DFT results

At the HSE06 hybrid DFT level, Zn2CdMg2S5 in I-4m2 shows a calculated minimum direct band gap of 3.36 eV, a calculated band gap with SOC of 3.33 eV, a density of 3.40 g/cm3 and a ΔE vs. competing phases of 20 meV atom⁻¹.

At the G0W0 with spin-orbit coupling level, W2LiO4Br5 in P-1 shows a calculated Eg of 2.19 eV.

According to DFT (PBEsol), NaAuS in Ccc2 has an average volume per atom of 22.8 Å³/atom.

At the r2SCAN meta-GGA level, KSc(CN2)2 in Pbcn shows an average volume per atom of 14.3 Å³/atom.

At the r2SCAN meta-GGA level, AlLaBaGeO6 (110) in F-43m shows a surface energy σ of 1.24 J/m².

At the HSE06 hybrid DFT level, chalcopyrite SnMgSb2 shows a calculated minimum direct band gap of 1.03 eV.

At the r2SCAN meta-GGA level, Hf2In8O15 in C2/c (wavelength: 633, thickness: 10) shows a smallest principal value of ħω_p of 2.49 eV, a second-largest principal plasma energy ħω_p as a fraction of the largest of 0.93, an optical transmission window width above the lowest-energy plasmon of 0.00 eV, a R(633 nm) of 4 %, a localized surface plasmon resonance quality factor −ε1/ε2 at 633 nm of 0.00 and a L* colour parameter of 28.

According to Boltzmann equation in r2SCAN, HgLi2GeTe4 in I-42m (temperature: 300) has an average κL at room temperature (BTE, r2SCAN) of 1.46 W/(m·K), a smallest principal value of the lattice thermal conductivity tensor at room temperature from the Boltzmann transport equation with r²SCAN of 1.08 W/(m·K), a highest-to-lowest directional ratio of lattice thermal conductivity κl at room temperature obtained by solving the BTE with r2SCAN force constants of 1.52, a mean relative phonon linewidth at room temperature (BTE, r2SCAN) of 3.33 % and a wave-like tunneling fraction of the lattice thermal conductivity at room temperature from the Boltzmann transport equation with r2SCAN of 4.17 %.

At the r2SCAN meta-GGA level, W2PbO6 in Fm-3m shows a rigidity modulus of 106 GPa and a Young's modulus of 278 GPa.

In the lab, Pb2MnO4 (P-421c) shows a volume of 14.98 Å³/atom (diffraction). According to r2SCAN+U, Pb2MnO4 in P42/mbc has an average volume per atom of 15.5 Å³/atom.

At the r2SCAN meta-GGA level, the (001) surface of Ir2Al3 in Immm shows a workfunction of 3.13 eV.

According to r2SCAN meta-GGA, the (114) surface of TaW3 in Immm has a workfunction of 4.38 eV.